DFT results

collapsed tetragonal Ca122
functional: PBEsol
V/N: 16 A^3/atom

Pb7S5Te2 (C2/m), +0.75% uniaxial strain along [010]
functional: PET-OMat-S (machine-learned potential)
V/N: 29 A^3/atom

Ru₂CoNiSi₈ (#10)
functional: r2SCAN
V/N: 14 A^3/atom

Nb₂CrSe₄ (#12), uniaxially strained by +1% along [100]
functional: GFN1-xTB (tight binding)
V/N: 17 A^3/atom
measured: unstrained Nb2CrSe4 (C2/m): volume = 19.17 Å³/atom (diffraction)

ordered Sc₀.₇₅In₀.₂₅N (#221)
functional: PBE+rVV10L
V/N: 12 A^3/atom

SnPtS3Se (P3m1)
functional: PBE+D3(BJ)
V/N: 21 A^3/atom

titanium orthosilicate (TiSiO₄) (#216), pressure: 1.5 GPa
functional: PBEsol
V/N: 20 A^3/atom

GeCSe₄ (#12), pressure: 3 GPa
functional: PET-OMat-S (machine-learned potential)
V/N: 23 A^3/atom

TaSi₇C₈ (#160)
functional: PBE
V/N: 11 A^3/atom

Ta₂NbN₃ (#8), biaxial ε∥ = -2%, (001) plane
functional: PBE
V/N: 11 A^3/atom

Rh₅B₄ (#194), pressure: 10 GPa
functional: r2SCAN
V/N: 10 A^3/atom
measured: Rh5B4 (P63/mmc) at ambient pressure: volume = 10.72 Å³/atom (diffraction)

Pb2SSe (P4/nmm), -0.8% uniaxial strain along [001]
functional: r2SCAN
V/N: 28 A^3/atom

ordered CdS₀.₂₅Se₀.₇₅ (#8), uniaxially strained by +2% along [010]
functional: MACE-MPA-0 (machine-learned potential)
V/N: 29 A^3/atom

TiMo (Pm-3m)
functional: r2SCAN
V/N: 16 A^3/atom

La₂GaAlO₆ (#12), biaxial ε∥ = +0.5%, (001) plane
functional: LDA
V/N: 11 A^3/atom

ordered W₀.₅Mo₀.₅Se₂ (#187), biaxial ε∥ = +0.8%, (0001) plane
functional: GFN1-xTB (tight binding)
remark: doubtful: it relaxed to a cell whose proportions differ from the given one's by over 8%
V/N: 20 A^3/atom

double perovskite La₂CrFeO₆ (#148)
functional: MACE-MPA-0 (machine-learned potential)
remark: not the ground state
V/N: 12 A^3/atom

SnTi2SiO8 (Cmm2)
functional: PBEsol
V/N: 10 A^3/atom

SrSnZr₂O₆ (#25)
functional: SevenNet-l3i5 (machine-learned potential)
V/N: 15 A^3/atom

Sc₂TiSiO₇ (#8), uniaxially strained by +0.5% along [100]
functional: MACE-MPA-0 (machine-learned potential)
V/N: 13 A^3/atom

PbSi₅Ge₆ (#5)
functional: SevenNet-l3i5 (machine-learned potential)
V/N: 23 A^3/atom

Fe₂PtNi (#47), biaxial ε∥ = -1.6%, (010) plane
functional: EAM (force field)
V/N: 12 A^3/atom

Te (Pm-3m)
functional: PBEsol
V/N: 31 A^3/atom
measured: Te (P3121): volume = 33.94 Å³/atom (diffraction)

titanium disulfide (TiS₂) (#164), uniaxially strained by +1.5% along [11-20]
functional: GFN1-xTB (tight binding)
remark: doubtful: it relaxed to a cell whose proportions differ from the given one's by over 8%
V/N: 17 A^3/atom
measured: unstrained TiS2 (P-3m1): volume = 19.14 Å³/atom (diffraction)